We ran r²SCANh on Lu$_2$ZnHfO$_6$ (Pna2$_1$, no. 33) and found that its calculated energy gap is 5.08 eV. We ran r²SCAN on KMoP2Se7 (C2) and found that its calculated energy gap is 1.04 eV. As measured, Cu2MgSnS4 (I-4) has a band gap of 1.55 eV (film, optical absorption). We ran r²SCAN on kesterite copper magnesium tin sulfide and found that its calculated energy gap is 0.67 eV. We ran HSE on KH$_2$SCl (Pmma, no. 51) and found that its calculated energy gap is 5.66 eV. When rhombohedral CsGeBr3 (R3m) is calculated with GGA-PBE, the calculated energy gap is 1.42 eV. We ran HSE on B$_4$CO$_4$ (Cc, no. 9) and found that its calculated energy gap is 8.30 eV. We ran HSE on KRuO$_3$ (P6$_3$/mmc, no. 194) and found that its calculated energy gap is 2.39 eV. When CsAuI4 (P21/c) is calculated with r²SCAN+rVV10, the calculated energy gap is 1.18 eV.